Computed values

According to HSE06 hybrid DFT, Al substituting for Ni in Ni3N [P6322] (1 in 18) has a N(E) within ~0.4 eV of EF of 0.301 states/eV per atom.

At the DFT-LDA level, Mg2Cu5Ga4 [Fmmm] shows a N(E) within ~0.4 eV of EF of 0.262 states/eV per atom.

According to r2SCAN meta-GGA, a neutral Si-on-Co antisite defect in CoRuSi2Sr2 [P-4m2] (24-atom supercell) has a N(E) within ~0.4 eV of EF of 0.608 states/eV per atom.

According to SG4, a neutral Ru vacancy in Nb2RuIr9 [P4/mmm] (48-atom cell) has a N(E) within ~0.4 eV of EF of 0.709 states/eV per atom.

According to r2SCAN meta-GGA, C2Sc5Y [C2/m] has a N(E) within ~0.4 eV of EF of 0.972 states/eV per atom, a Voigt–Reuss–Hill shear modulus of 46.18 GPa, a Young's modulus E in the Hill approximation of 113.9 GPa, an enthalpy of mixing ΔH_mix from the Immm end members Y3C and Sc3C of 20.92 meV/atom, a VRH Poisson's ratio of 0.233 and a vL (polycrystal) of 6.221 km/s.

According to TASK, a neutral Al vacancy in TaCuAl2 [P4/mmm] (32-atom cell) has a N(E) within ~0.4 eV of EF of 0.293 states/eV per atom.

At the HISS level, a vanadium atom occupying a Cr lattice site in Cr4Ga [I4/m] (12.5% V-doped) (remark: doubtful: the average over energy may be far from the value at the Fermi level itself, and can even change the other way) shows a N(E) within ~0.4 eV of EF of 0.368 states/eV per atom.

At the DFT (PBEsol) level, a neutral vanadium-on-Cr antisite defect in CrTiV2 [P4/mmm] (32-atom supercell) shows a N(E) within ~0.4 eV of EF of 1.420 states/eV per atom.

According to r2SCAN+SOC, an Ir atom occupying a Pt lattice site (12-fold site) in GeInPt5 [P4/mmm] (1-in-20 replacement) has a N(E) within ~0.4 eV of EF of 0.504 states/eV per atom.

According to r2SCAN-L, a Bi atom occupying a Ta lattice site in Si2Ta [P3_112] (1-in-9 replacement) has a N(E) within ~0.4 eV of EF of 0.317 states/eV per atom.

At the mBEEF level, Au substituting for Ru (next to 6 Ru and 8 Ti) in ScTi2Ru3 [P4/mmm] (1 in 12) (remark: doubtful) shows a N(E) within ~0.4 eV of EF of 0.305 states/eV per atom.

At the HSE06 hybrid DFT level, C3Nb2Ti [C2/m] shows a N(E) within ~0.4 eV of EF of 0.271 states/eV per atom.

At the r2SCAN meta-GGA level, Fe3MnNiPd [Pm] shows a N(E) within ~0.4 eV of EF of 0.656 states/eV per atom and a spin polarization near the Fermi level of -59.60 %.

At the HSE06+D3(BJ) level, N substituting for Se (next to 2 Ti and 1 Zr) in ZrTiSe4 [P2/m] (1 in 16) shows a N(E) within ~0.4 eV of EF of 0.162 states/eV per atom.

According to HSE06 hybrid DFT, Ba3MgO [Pm-3m] has a N(E) within ~0.4 eV of EF of 0.769 states/eV per atom, a Voigt–Reuss–Hill shear modulus of 7.27 GPa, a Young's modulus E in the Hill approximation of 20.02 GPa, an elastic stiffness coefficient c11 of 27.91 GPa, an elastic stiffness coefficient c12 of 26.67 GPa and an elastic stiffness coefficient c44 of 21.36 GPa.

According to MS-B86bl, L12 Fe3Ge has a N(E) within ~0.4 eV of EF of 0.602 states/eV per atom, a spin polarization near the Fermi level of -7.44 % and a maximum site-projected spin moment of 2.472 Bohr magnetons. In experiments on it, the ordered moment is 2.2 μB (for Fe, by magnetisation measurements).